{"formula": "delta-GaSe", "case": "2D slab, 3 layers", "xc": "PBE+D3(BJ)", "VBM depth below vacuum [eV]": 5.3, "expt.": "GaSe (P-6m2): ionisation energy = 5.4 eV (ultraviolet photoemission in ultrahigh vacuum)"}
{"formula": "In3GaN3As", "sg": "P3m1", "xc": "revPBE+D3(BJ)", "remark": "doubtful: it includes the strain energy of another functional's geometry", "formation energy from the elements [eV per atom]": 0.1}
{"formula": "Nb3B4", "sg": "Immm, no. 71", "case": "Cr_Nb (12-fold site), under -2% of biaxial strain in the (001) plane, 6.67% Cr", "xc": "GGA-PBE", "a-axis length [Å]": 3.085, "unit-cell parameter b [Å]": 3.241, "length of lattice vector c [Å]": 14.18, "average distance from the impurity site to the 12 nearest atoms [Å]": 2.402, "ΔV_atom/V_atom [%]": -0.578}
{"formula": "ordered InP0.8As0.2 (100) surface", "sg": "I-4m2, no. 119", "case": "6.4 Å film", "xc": "DFT-LDA", "remark": "doubtful: it includes the strain energy of another functional's geometry", "surface formation energy [J/m²]": 0.8}
{"formula": "rutile SnO2 (100) surface", "case": "7.2 Å film", "xc": "GGA-PBE", "surface formation energy [J/m²]": 1.1}
{"formula": "NiCo10Fe3", "sg": "P3m1, no. 156", "xc": "GGA-PBEsol", "a-axis length [Å]": 2.454, "length of lattice vector c [Å]": 28.20}
{"formula": "2H-WS2", "sg": "P63/mmc, no. 194", "xc": "HSE06@PBE", "theoretical bandgap [eV]": 1.5, "expt.": "band gap = 1.35 eV (layer-type)"}
{"formula": "6H-SiC", "sg": "P63mc, no. 186", "case": "C_Si⁰ (site 1 of 3), 48-atom cell", "xc": "GGA-PBEsol", "average outward movement of the atoms coordinating the defect site [Å]": -0.194, "largest displacement of a host atom [Å]": 0.227}
{"formula": "C", "sg": "Fd-3m", "xc": "MACE-MPA-0 (machine-learned potential)", "K_0 [GPa]": 359, "expt.": "bulk modulus = 442 GPa (cubic, 298 K)"}
{"formula": "Be2Br3Cl", "sg": "Cm", "xc": "PBE+D3(BJ)", "electron effective mass m* [m_e]": 0.38}
{"formula": "Te2Se", "sg": "C2, no. 5", "case": "Br_Se, 1 in 8", "xc": "optB88-vdW", "theoretical electronic gap between occupied and empty levels [eV]": 0.000}
{"formula": "PbSi5C6", "sg": "P31m", "xc": "GGA-PBE", "mean atomic volume [Å³/atom]": 12}